First-principles data

| Crystal | Space group | Functional | Remark | Enthalpy of formation [eV per atom] | expt. |
|---|---|---|---|---|---|
| AgCu$_{6}$Si | P$\bar{6}$m2, #187 | DFT (PBEsol) | - | -0.01 | - |
| Rb$_{2}$VBr$_{4}$I$_{2}$ | C2/m, #12 | DFT (PBEsol) | - | -1.29 | - |
| Ta$_{2}$TiSi$_{3}$C$_{6}$ | P3m1, #156 | r²SCAN+D3(BJ) | - | -0.13 | - |
| YPd$_{2}$B$_{2}$C (yttrium palladium borocarbide) | I4/mmm, #139 | AM05+SOC | doubtful: it includes the strain energy of another functional's geometry | -0.52 | - |
| LiZnPO$_{4}$ (lithium zinc phosphate) | I$\bar{4}$, #82 | DFT (PBEsol) | - | -2.19 | - |
| TaNbP2 | Pmm2 | r²SCAN+rVV10+SOC | - | -1.09 | - |
| YAg | P6$_{3}$/mmc, #194 | r2SCAN meta-GGA | - | -0.12 | YAg (Pm-3m): formation enthalpy -53.6 kJ/mol, or -0.278 eV/atom |
| Ca$_{8}$Pd$_{3}$Au | P422, #89 | DFT-LDA | - | -0.56 | - |
| Pb$_{4}$S$_{3}$O$_{5}$ | P1, #1 | DFT (PBEsol) | - | -0.44 | - |
| Sc$_{3}$TiIn$_{4}$ | I4/mmm, #139 | optB88-vdW | doubtful: it includes the strain energy of another functional's geometry | -0.35 | - |
| Ba5SrTe2Se4 | C2/m | r2SCAN meta-GGA | - | -2.27 | - |
| LiYTe$_{2}$ | P3m1, #156 | AM05 | doubtful: it includes the strain energy of another functional's geometry | -1.27 | - |